DFT results

formula  symmetry  case  theory  remark  result  measured
hexagonal Pd2Ge(10-10) slab  P-62m, no. 189  slab thickness = 11.6 Å  DFT-PBEsol  -  average nearest-neighbor distance 2.484 Å; slab thickness between the outermost nuclei 9.938 Å; min. internuclear distance 2.418 Å  -
Y2ScNbO7  Cm  -  MACE-MPA-0 (machine-learned potential)  without LO-TO splitting  maximum zone-center phonon frequency (no LO-TO splitting) 823 cm^-1  -
InAuNiSn  P3m1, no. 156  -  DFT-PBE  -  density of states within about 0.2 eV of the Fermi energy 0.537 states/eV per atom; mean Fermi velocity ⟨v_F⟩ 7.268 10⁵ m/s  -
PtAuIn4  R-3m, no. 166  -  MACE-MPA-0 (machine-learned potential)  without LO-TO splitting  maximum zone-center phonon frequency (no LO-TO splitting) 132 cm^-1  -
hafnium silicate(110) slab  I41/amd, no. 141  slab thickness = 11.6 Å  DFT-PBE  -  calculated electronic band gap 4.61 eV  bulk HfSiO4 (amorphous): band gap = 6.0 eV
B2 AlRu  Pm-3m  Sc substituting for Al, 12.5% Sc  DFT (r2SCAN)  doubtful  density of states within about 0.4 eV of the Fermi energy 0.706 states/eV per atom  -
magnesium diselenite  Pbcn, no. 60  S-for-Se substitution (S_Se), 1 out of 8  MACE-MPA-0+D3(BJ) (machine-learned potential)  -  substitutional energy -1.01 eV  -
fluorite-type strontium chloride(111) slab  Fm-3m, no. 225  slab thickness = 12.0 Å  PBE+D4  -  ionization potential 7.25 eV  -
HfZrSSe3  Pm, no. 6  two-dimensional structure, 1-layer slab  PBE+D3(BJ)  -  electron affinity χ 5.11 eV  -
InGa4YN6  P3m1  As substituting for N (site 3 of 6), 1 in 18  PBE0@PBE  -  calculated maximum bandgap in the neighbourhood of the Fermi energy 2.503 eV; calculated energy gap between occupied and unoccupied states 2.503 eV  -
GeSi5(010) slab  Imm2, no. 44  H-terminated 17.4 Å slab  DFT (r2SCAN)  doubtful: it includes the strain energy of another functional's geometry  excess energy per unit surface area vs. the bulk and free H2 molecules 0.150 J/m²  -
MgZnSSe(11-20) slab  P3m1, no. 156  slab thickness = 6.1 Å  DFT (LDA)  -  specific surface energy 0.52 J/m²  -
2H-TaS2  P63/mmc  sheet, 4 layers  PW91  -  workfunction 5.99 eV  TaS2 (P63/mmc): work function = 5.6 eV
WMo  Cmmm  (010) surface, 8.9 Å film  DFT-PBEsol  -  average nearest-neighbor distance 2.658 Å; slab thickness between the outermost nuclei 6.526 Å; min. internuclear distance 2.654 Å  -
ScTaGe4  F222  -  SevenNet-l3i5 (machine-learned potential)  -  bulk modulus B 113 GPa  -
Ti2SiGe  -  film, in (010) orientation,, thickness ≈ 7 Å, indices referred to the ordered cell  DFT-PBEsol  -  density of states within about 0.2 eV of the Fermi energy 0.742 states/eV per atom  -
Sn2S3Te  R-3m, no. 166  -  DFT-PBEsol  -  D_calc 5.008 g/cm3; average nearest-neighbor distance 2.640 Å; a-axis lattice constant 7.722 Å; lattice parameter c 17.77 Å; mean Te–neighbor distance (3 nearest neighbors) 2.897 Å  -
sulvanite-type copper tantalum telluride  -  -  WC  -  calculated electronic band gap 1.03 eV  -
TaNb3Se8  P2/m, no. 10  -  DFT-PBE  -  density of states within about 0.4 eV of the Fermi energy 0.645 states/eV per atom  -
LiZn3SbO6  R-3c, no. 167  -  DFT-PBEsol  -  a-axis lattice constant 9.137 Å; lattice parameter c 10.62 Å  -
HfPdBi(110) slab  I4mm, no. 107  slab thickness = 14.3 Å  DFT-PBE  -  calculated electronic band gap 0.00 eV  -
ilmenite nickel titanate  R-3, no. 148  -  DFT-PBE  -  C44 78.82 GPa; maximum local spin moment 1.518 μ_B; Poisson's ratio (Hill) 0.309; aggregate compressional wave velocity V_P 7.545 km s⁻¹; transverse elastic wave velocity in the polycrystal 3.969 km s⁻¹; Debye characteristic temperature from elastic data 608.8 K  ordered moment = 2.25 μB (powder, for Ni, neutron diffraction)
GaAlTeO6(100) slab  P-421m, no. 113  slab thickness = 9.1 Å  DFT (r2SCAN)  -  electron affinity χ 6.30 eV  -
HfSnS4  C2/m, no. 12  two-dimensional structure, 1-layer slab  DFT (LDA)  -  electron affinity χ 6.57 eV  -
ScZr3Si4  Imm2, no. 44  -  rVV10  doubtful: it includes the strain energy of another functional's geometry  formation energy from the elements -0.80 eV/atom  -
YSc2N3  Pmmm, no. 47  C-for-N substitution (C_N) (site 2 of 4), 1 out of 12  r²SCAN+rVV10  -  net spin magnetic moment per cell 1 μ_B; maximum local spin moment 0.342 μ_B  -
GaAl2N3  P63mc, no. 186  neutral vacant N site (Va_N) (next to 1 Al and 3 Ga), 48-atom supercell, elemental reference states  DFT-PBE  -  ΔE_f 3.61 eV  -
GaAlN2  Cm, no. 8  Cd-for-Al substitution (Cd_Al) (site 2 of 3), 1 out of 9  WC  doubtful: it includes the strain energy of another functional's geometry  substitutional energy 5.59 eV  -
orthorhombic NiGe  Pnma  As substituting for Ge, 1 in 16  DFT-PBE  -  a-axis lattice constant 5.360 Å; b-axis length 3.523 Å; lattice parameter c 5.828 Å; average distance from the dopant site to its 6 nearest neighbors 2.425 Å; ΔV_atom/V_atom 0.197 %  -
diniobium carbide(11-20) slab  P-3m1, no. 164  slab thickness = 6.3 Å  PET-OMAD-S (machine-learned potential)  -  specific surface energy 3.09 J/m²  -
Sb2Te3  R-3m  sheet, 2 layers  PBE+D3(BJ)  -  calculated electronic band gap 0.39 eV  bulk Sb2Te3 (R-3m): band gap = 0.3 eV (300 K)
Hf3ZrO8  P-42m, no. 111  -  DFT-PBE  -  formation energy from the elements -3.42 eV/atom  -